DFT results

Formula; Symmetry; Case; Theory; Calculated band gap [eV]; experiment
tetragonal TaTiVMo5; I4mm, no. 107; -; HSE06 hybrid DFT; 0.0; -
monoclinic Ag4Bi; C2/m, no. 12; -; r2SCAN+SOC; 0.0; -
TiAu4; I4/m; -; MS-B86bl; 0.0; -
trigonal Pb5SnSe6; P-3m1, no. 164; -; r2SCAN meta-GGA; 0.5; -
monoclinic Cu2CdSiO2Te2; C2, no. 5; -; HSE06 hybrid DFT; 1.5; -
triclinic BaSrY2O5; P1, no. 1; -; M06; 5.4; -
trigonal PtMo2Se4Te2; P3m1, no. 156; -; HSE06 hybrid DFT; 0.0; -
Ag2CdSiSe2Te2; Pm; -; vdW-DF-cx; 0.2; -
tetragonal Fe7Sn; I4/mmm, no. 139; cell parameters taken from Fe7Ge; HSE06 hybrid DFT; 0.0; -
monoclinic ordered In0.75Al0.25As; Cm, no. 8; P1 configuration, 46% heteroatomic pairs; r2SCAN meta-GGA; 0.7; -
triclinic C6H4F4I2N2; P-1, no. 2; -; r2SCAN+rVV10; 3.4; -
rhombohedral ordered Hf0.8Ti0.2C; R-3m, no. 166; -; HSE06 hybrid DFT; 0.0; -
monoclinic Hf2Zr2Se7Te; Cm, no. 8; uniaxial [001] strain of +2%, laterally clamped; rVV10; 0.0; -
Cs3NbO2S2; Imm2; -; vdW-DF3-opt1; 2.8; -
tetragonal TiPt6Sn; P4/mmm, no. 123; -; HSE12s+SOC; 0.0; -
orthorhombic HfTi3C2N2; Pmmm, no. 47; under biaxial strain of +0.5% in the (001) plane; MS2; 0.0; -
rhombohedral C4F6; R-3m, no. 166; -; HSE06+D3; 7.7; -
La3HgO; Pm-3m; -; WC; 0.0; -
monoclinic ZrTeSe4; C2/m, no. 12; under biaxial strain of -1.5% in the (100) plane; r2SCAN+D3(BJ); 0.7; -
tetragonal LaVO4; I41/amd, no. 141; -; ωB97X; 9.5; LaVO4 (P21/c): optical gap 3.4 eV (roughly, from a Tauc plot that assumes an indirect gap, at room temperature, by diffuse reflectance, on a polycrystal)
tetragonal PtPd4Zn5; P4/mmm, no. 123; -; SCAN; 0.0; -
trigonal Ga2Al4P3As3; P3m1, no. 156; -; DFT-LDA; 1.1; -
tetragonal Rh8Cu; I4/mmm, no. 139; at p = 4 GPa; DFT (PBEsol); 0.0; -
hcp Co; P63/mmc; spins 90° spiral; DFT (PBEsol); 0.0; Co (P63/mmc): band gap 0 eV (a metal, no gap)